Computed values

Compound & Space group & System & Theory & Remark & Result & expt. \\
\hline
LiAlS2 & R-3m & - & optB88-vdW & without LO-TO splitting & highest phonon wavenumber at q = 0 (without LO–TO splitting) 474 1/cm & - \\
Mg2AsBr & R3m & - & PBE+D3(BJ) & - & Voigt–Reuss–Hill shear modulus 10.39 GPa; polycrystalline Young's modulus (Hill) 27.90 GPa; elastic modulus C11 64.03 GPa; elastic modulus C12 38.18 GPa; elastic modulus C13 14.38 GPa & - \\
GeBi2Sb2Te7 & P3m1 & (0001) in-plane biaxial strain of +2% & rev-vdW-DF2 & - & unit-cell edge length a 4.434 Å; c 23.30 Å; crystal density 6.811 g/cm³; ⟨d_NN⟩ 3.076 Å; minimum first-shell coordination distance d_min of Sb 3.053 Å; distance from Sb to its farthest first-shell neighbor 3.219 Å & - \\
Co2Ru2MoTa & Imm2 & - & WC & - & computed band gap E_g 0.00 eV & - \\
gamma-copper monobromide & F-43m & - & r2SCAN & - & V/N 22.6 Å3/atom & volume = 23.09 Å³/atom (diffraction) \\
InCuAg2 & P3m1 & - & MACE-MPA-0 (machine-learned potential) & without LO-TO splitting & highest phonon wavenumber at q = 0 (without LO–TO splitting) 182 1/cm & - \\
Sr2TiNbO6 & P4/mmm & - & PBE & - & V/N 12.8 Å3/atom & - \\
1T-niobium(IV) telluride & P-3m1 & - & PBE+D3(BJ) & - & unit-cell edge length a 3.632 Å; c 6.574 Å; crystal density 7.696 g/cm³; ⟨d_NN⟩ 2.788 Å & NbTe2 (C2/m): density = 7.62 g/cm³; NbTe2 (P-3m1): a = 3.66 Å (nanostructure) \\
indium digermanate & Fd-3m & (110) in-plane biaxial strain of +0.5% & r2SCAN & doubtful & hole effective mass (harmonic mean over directions) 1.867 m0 & - \\
Li2O3 & Pn-3m & - & r2SCAN & doubtful & DOS near E_F (about ±0.2 eV) 0.380 states/eV per atom & - \\
WVSSe3 & P3m1 & (0001) in-plane biaxial strain of +1% & PBE & - & DOS near E_F (about ±0.2 eV) 0.177 states/eV per atom; spin polarization ratio near the Fermi energy -38.14 %; maximum local spin moment 1.117 μB & - \\
Nb2W2SeTe7 & P3m1 & - & rev-vdW-DF2 & doubtful & DOS near E_F (about ±0.4 eV) 0.478 states/eV per atom & - \\
Li2SbVO6 & R-3 & - & r2SCAN+rVV10 & - & electron effective mass m* 1.36 m0 & - \\
NaFeSn2O6 & C2/c & +1.6% biaxial strain in the (001) plane & MACE-MPA-0 (machine-learned potential) & not the ground state & V/N 14.6 Å3/atom & - \\
GeSi3 & R3m & (0001) in-plane biaxial strain of -1.5% & PBE & without LO-TO splitting & highest phonon wavenumber at q = 0 (without LO–TO splitting) 497 1/cm & Si0.75Ge0.25 (diamond-type random alloy, Fd-3m): highest zone-centre phonon = 502 cm⁻¹ (film, 300 K, Raman scattering) \\
CaLu2S4 & Fd-3m & - & PBE & - & formation energy -2.06 eV/atom & - \\
Ti2AlKO6 & Amm2 & - & PBEsol & doubtful & hole effective mass (harmonic mean over directions) 1.819 m0 & - \\
Sn2SbTaO6 & Amm2 & - & r2SCAN+rVV10 & - & electron effective mass m* 0.39 m0 & - \\
PbMgSe2 & P-6m2 & - & rev-vdW-DF2 & - & crystal density 4.851 g/cm³; ⟨d_NN⟩ 2.666 Å; unit-cell edge length a 4.262 Å; c 16.95 Å; average nearest-neighbor distance at the 3-coordinate Mg site 2.498 Å & - \\
GeSi2O6 & C2 & ε_[001] = -1%, uniaxial & PBE & - & lowest optical-branch frequency at the BZ center (negative for an imaginary mode) 114.5 1/cm & - \\
V2FeCsO7 & P2/c & - & PBE+U & - & maximum local spin moment 4.290 μB & - \\
HfSnSi2O8 & Cmmm & - & PBE & without LO-TO splitting & highest phonon wavenumber at q = 0 (without LO–TO splitting) 824 1/cm & - \\
rock-salt CsH & Fm-3m & - & r2SCAN & - & V/N 32.5 Å3/atom & volume = 32.40 Å³/atom (diffraction) \\
Pb2Na3 & C2/m & shear strain of +3% between the [001] and [010] directions & LDA & doubtful & DOS near E_F (about ±0.2 eV) 0.303 states/eV per atom & - \\